Simulation summary

formula, space group, system, experiment, theory, V/N [Å3/atom]
TiTaSi4, Amm2, -, -, MACE-MPA-0 (machine-learned potential), 14
ordered ZnSe0.5Te0.5, "R3m, No. 160", -, -, r2SCAN, 26
Ni3Sn4, "C2/m, No. 12", "biaxial ε∥ = -3%, (100) plane", unstrained Ni3Sn4 (C2/m): volume = 17.86 Å³/atom (diffraction), LDA, 17
molybdenum monocarbide, "F-43m, No. 216", -, -, PBE, 13
yttrium orthoaluminate, "R-3, No. 148", at p = 2 GPa, YAlO3 (P63/mmc) at ambient pressure: volume = 12.34 Å³/atom (diffraction), AM05, 11
ordered Ge0.75Sn0.25, "P3m1, No. 156", -, -, GFN1-xTB (tight binding), 26
LiTi2N3, "Cmcm, No. 63", -, -, LDA, 11
ordered VW0.5Mo0.5Te4, "P3m1, No. 156", "biaxial ε∥ = -1%, (0001) plane", -, rev-vdW-DF2, 25